Formula  Space group  Theory  Volume [Å³ per atom]  measured
LaYAlSi  Amm2  DFT-r2SCAN  25.6  -
Li3 S8 Ti1 Y3  R-3m  DFT-r2SCAN  20.9  -
Au1 Sc1 Si1  P21/m  DFT-r2SCAN  17.3  Au1 Sc1 Si1 (P-6m2): volume 17.42 Å³/atom (diffraction)
La5PtAu2  Pbam  DFT-r2SCAN  29.8  -
Cu6 Ge1 In1  Pmm2  DFT-r2SCAN  13.1  -
TaOBr3 (tantalum oxytribromide)  C2/m  r2SCAN+rVV10  25.8  -
C1 Ge2 Mn2 Th2  C2/m  DFT-r2SCAN  19.0  -
Ni5 Pt1  Amm2  DFT-r2SCAN  11.6  -
C15H7FO2  P-1  r2SCAN+rVV10  9.9  -
CaZn2Ga4  C2/m  DFT-r2SCAN  18.5  -
Mg2Zn2In3  Cmmm  DFT-r2SCAN  21.2  -
Cr1 H8 Mg2 Pu1  P-3m1  DFT-r2SCAN  9.0  -